First-principles data

With GGA-PBEsol, we obtain for a slab cut parallel to the (11-20) plane of Bi (about 9 Å thick, with In for the outermost Bi) a work function of 4.0 eV.
Calculations on a (11-20)-oriented alpha-NiS surface (space group P6<sub>3</sub>/mmc) (6.8 Å film) with GGA-PBEsol yield a work function of 5.0 eV.
With r2SCAN meta-GGA, we obtain for a (110)-oriented bcc In surface (15.8 Å film) a work function of 4.0 eV. Experiment gives In (I4/mmm) a work function of 4.12 eV.
Calculations on a (11-20)-oriented NiPtCo surface (space group P3m1) (4.0 Å film) with GGA-PBE yield a work function of 4.8 eV.
With PBE+D3(BJ), we obtain for a two-dimensional structure of NbSe<sub>2</sub> (space group P6<sub>3</sub>/mmc) (3 layers) a work function of 5.6 eV. In experiments on NbSe2 (P63/mmc), the work function is 5.9 eV.
With GGA-PBE, we obtain for a (101)-oriented In<sub>2</sub>Ni surface (space group I4/mcm) (10.3 Å film) a work function of 4.2 eV.
With r2SCAN meta-GGA, we obtain for a (11-20)-oriented WNb<sub>2</sub>CN<sub>2</sub> surface (space group P3m1) (8.8 Å film) a work function of 4.3 eV.
Calculations on a (100)-oriented NiPdSi<sub>2</sub> surface (space group Pmn2<sub>1</sub>) (3.4 Å film) with r2SCAN meta-GGA yield a work function of 4.7 eV.
With GGA-PBEsol, we obtain for the (110) surface of VAu4 (space group I4/m) (13.8 Å film) a work function of 4.9 eV.
With GGA-PBE, we obtain for a (100) film of Pt3Au2Cu (about 9 Å thick (on the ordered crystal's own axes), with Ag for the outermost Au) a work function of 4.8 eV.
With GGA-PBEsol, we obtain for the (11-20) surface of Bi4Te2Se (space group R-3m) (11.0 Å film) a work function of 4.2 eV.
With r²SCAN+rVV10, we obtain for a (100)-oriented InPt<sub>2</sub>As surface (space group Pmn2<sub>1</sub>) (3.7 Å film) a work function of 4.5 eV.
Calculations on a (110)-oriented rock-salt YSb surface (space group Fm-3m) (6.5 Å film) with rev-vdW-DF2 yield a work function of 4.2 eV.
With r²SCAN+D3(BJ), we obtain for a (001)-oriented PbGe<sub>5</sub> surface (space group C2/m) (9.8 Å film) a work function of 4.7 eV.
With GGA-PBEsol, we obtain for a (11-20)-oriented Ni<sub>2</sub>Ge surface (space group P6<sub>3</sub>/mmc) (7.9 Å film) a work function of 5.0 eV.
Calculations on a two-dimensional structure of Ge<sub>2</sub>Al<sub>2</sub>Se<sub>5</sub> (space group P-3m1) (2 layers) with DFT-LDA (remark: doubtful) yield a work function of 5.5 eV.